With DFT (PBEsol), we obtain for the TaHfScO₆ (100) surface (#102) (9.6 Å thick film) a specific surface energy of 1.23 J/m².
With MACE-MPA-0 (machine-learned potential), we obtain for As9Se4S2 (P-1) (remark: doubtful: it includes the strain energy of another functional's geometry) a mixing energy relative to As₃Se₂ and As₃S₂ in the R-3m structure of -5.214 meV per atom.
With r2SCAN meta-GGA, we obtain for a neutral Pt vacancy (site 2 of 5) in VPt12Au3 (P4/mmm) (32-atom cell) a density of states within about 0.4 eV of the Fermi energy of 1.052 states/eV per atom.
Calculations on MoNb₂SiGe (#26) with HSE06 hybrid DFT yield a cell volume per atom of 15.6 Å³ per atom.
Calculations on InGa4Bi (P6/mmm) with PBEsol+D3 (remark: doubtful) yield a density of states within about 0.2 eV of the Fermi energy of 0.342 states/eV per atom.
With vdW-DF-cx, we obtain for the (0001) surface of NiGeO3 (R-3) (13.6 Å film) an E_vac − E_CBM of 4.46 eV.
Calculations on the Au₅Ta (010) surface (#38) (8.4 Å thick film) with DFT (PBEsol) (remark: doubtful: the cells may differ in a second way, such as a distortion that only some of them made, so their differences needn't come from the stated change) yield a WF of 4.93 eV.
Calculations on magnesium heptaboride (#74) with r2SCAN meta-GGA yield a unit-cell parameter a of 5.957 angstrom, a cell parameter along the b axis of 10.44 angstrom and a c of 8.100 angstrom. As measured, it has a = 5.977, b = 10.478, c = 8.124 Å (293 K, diffraction, on the paper's own axes).
Calculations on ZrCu₃NaSe₂S₂ (#35) with HSE06 hybrid DFT yield a formation enthalpy of -0.92 eV per atom.
Calculations on a substitutional boron impurity at the carbon site in Hf₄SiC₂ (#11) (1/8 substitution) with r2SCAN+SOC (remark: doubtful: it includes the strain energy of another functional's geometry) yield a substitution energy of 1.03 eV.
Calculations on Zn₄Mg₄TeSe₇ (#6) with r2SCAN meta-GGA yield an electron effective mass of 0.17 m_e.
With DFT-LDA, we obtain for the Zn₂PdMg₄ (0001) surface (#166) (14.4 Å thick film) a calculated Eg of 0.00 eV.